{"compound": "hexagonal vanadium disilicide", "system": "(10-10) biaxial strain, ε = -4.5%", "measured": "unstrained VSi2 (P6222): band gap = 0 eV (a metal, no gap)", "method": "DFT (PBE)", "theoretical bandgap energy [eV]": 0.0}
{"compound": "tetragonal BaRu2Bi2", "space_group": "I4/mmm", "method": "DFT (PBE)", "theoretical bandgap energy [eV]": 0.0}
{"compound": "monoclinic ordered GaSbSe1.5Te1.5", "space_group": "Cm", "method": "r2SCAN meta-GGA", "theoretical bandgap energy [eV]": 0.0}
{"compound": "rhombohedral ordered In0.5Ga0.5Se0.5Te0.5", "space_group": "R3m", "system": "(0001) biaxial strain, ε = -1.2%", "method": "HSE06@PBE", "theoretical bandgap energy [eV]": 1.2}
{"compound": "tetragonal GeTaNbO6", "space_group": "P4_2nm", "method": "DFT-LDA", "theoretical bandgap energy [eV]": 0.8}
{"compound": "cubic KAgSnF6", "space_group": "F-43m", "method": "PBE+D3(BJ)", "theoretical bandgap energy [eV]": 1.5}
{"compound": "lead(II) sulfide", "system": "freestanding sheet", "method": "GLLB-SC", "theoretical bandgap energy [eV]": 3.0}
{"compound": "trigonal SnSSe", "space_group": "P3m1", "measured": "SnSSe (alloy, P-3m1): band gap = 1.59 eV (nanostructure, diffuse reflectance)", "method": "HSE06 hybrid DFT", "theoretical bandgap energy [eV]": 1.0}
{"compound": "rhombohedral Ta3WC4", "space_group": "R-3m", "system": "+2% uniaxial deformation along [0001]", "method": "r2SCAN meta-GGA", "theoretical bandgap energy [eV]": 0.0}
{"compound": "AuAgMg2", "space_group": "Fm-3m", "method": "PBEsol+D3(BJ)", "theoretical bandgap energy [eV]": 0.0}
{"compound": "Na2TaNbO6", "space_group": "R3", "system": "+2% biaxial strain in the (0001) plane, other dimensions held", "method": "HSE06@PBE", "theoretical bandgap energy [eV]": 4.6}
{"compound": "tetragonal Zr2HfS6", "space_group": "I4/mmm", "system": "at p = 6 GPa", "method": "r2SCAN meta-GGA", "theoretical bandgap energy [eV]": 0.0}
{"compound": "trigonal ordered Ge0.75Si0.25", "space_group": "P3m1", "system": "(0001) biaxial strain, ε_∥ = +2.4%, ε_⊥ = 0", "method": "PBE0", "theoretical bandgap energy [eV]": 0.0}
{"compound": "SnSeTe", "system": "freestanding sheet, at the lattice parameters of WSeTe", "method": "HSE06 hybrid DFT", "theoretical bandgap energy [eV]": 0.0}
{"compound": "orthorhombic TaNb3CN3", "space_group": "Pmm2", "system": "+1% uniaxial deformation along [001], cell otherwise fixed", "method": "DFT (PBEsol)", "theoretical bandgap energy [eV]": 0.0}
{"compound": "InNaO", "space_group": "P4/mmm", "system": "-1.2% biaxial strain in the (001) plane", "method": "PBE+rVV10L", "theoretical bandgap energy [eV]": 0.0}
{"compound": "cuprite copper(I) oxide", "measured": "band gap = 2.1 eV (direct)", "method": "HSE06 hybrid DFT", "theoretical bandgap energy [eV]": 2.0}
{"compound": "monoclinic ordered ScTa0.5Nb0.5O4", "space_group": "C2", "method": "LAK", "theoretical bandgap energy [eV]": 3.9}
{"compound": "Hf2TaS3Se3", "space_group": "P3m1", "system": "-1.2% biaxial strain in the (0001) plane", "method": "DFT (PBEsol)", "theoretical bandgap energy [eV]": 0.0}
{"compound": "Si3As4", "space_group": "P31c", "method": "HSE03", "theoretical bandgap energy [eV]": 0.6}
{"compound": "PbSnTe2", "space_group": "P4/mmm", "system": "+2.4% uniaxial strain along [001], other dimensions held", "method": "vdW-DF-cx", "theoretical bandgap energy [eV]": 0.2}
{"compound": "trigonal vanadium diselenide", "space_group": "P-3m1", "system": "at the lattice parameters of SnSe2", "method": "r²SCAN+rVV10", "theoretical bandgap energy [eV]": 0.0}
{"compound": "tetragonal PTO", "space_group": "P4mm", "system": "(100) biaxial strain, ε = +1.2%", "method": "DFT-LDA", "theoretical bandgap energy [eV]": 1.9}
{"compound": "rhombohedral LiCa3MgB3N6", "space_group": "R-3m", "system": "(0001) biaxial strain, ε_∥ = +3.6%, ε_⊥ = 0", "method": "HSE06 hybrid DFT", "theoretical bandgap energy [eV]": 3.0}
{"compound": "monoclinic ordered Ba0.5Sr0.5Bi2O6", "space_group": "P2/m", "system": "at the lattice parameters of BaSrSb4O12", "method": "RPBE", "theoretical bandgap energy [eV]": 2.1}
{"compound": "cubic ordered Zr0.5Ti0.5Ir2", "space_group": "F-43m", "system": "at p = 20 GPa", "method": "r2SCAN meta-GGA", "theoretical bandgap energy [eV]": 0.0}
{"compound": "rhombohedral ordered Mg0.4Hg0.6S0.8Se0.2", "space_group": "R3m", "method": "DFT (PBE)", "theoretical bandgap energy [eV]": 0.3}
{"compound": "tetragonal MgScSe2I", "space_group": "I-4m2", "method": "GW (G0W0 from PBE)", "theoretical bandgap energy [eV]": 3.2}
{"compound": "orthorhombic HfZr3Ti2N6", "space_group": "Amm2", "method": "TPSS", "theoretical bandgap energy [eV]": 0.0}
{"compound": "InGaAlN3", "space_group": "Cm", "method": "DFT (PBE)", "theoretical bandgap energy [eV]": 1.2}
{"compound": "trigonal MgZnPI", "space_group": "P3m1", "method": "GW (G0W0 from PBE)", "theoretical bandgap energy [eV]": 2.0}
{"compound": "hexagonal rubidium bromide", "space_group": "P6_3/mmc", "measured": "RbBr (Fm-3m): band gap = 7.7 eV (single crystal)", "method": "PBE0", "theoretical bandgap energy [eV]": 5.9}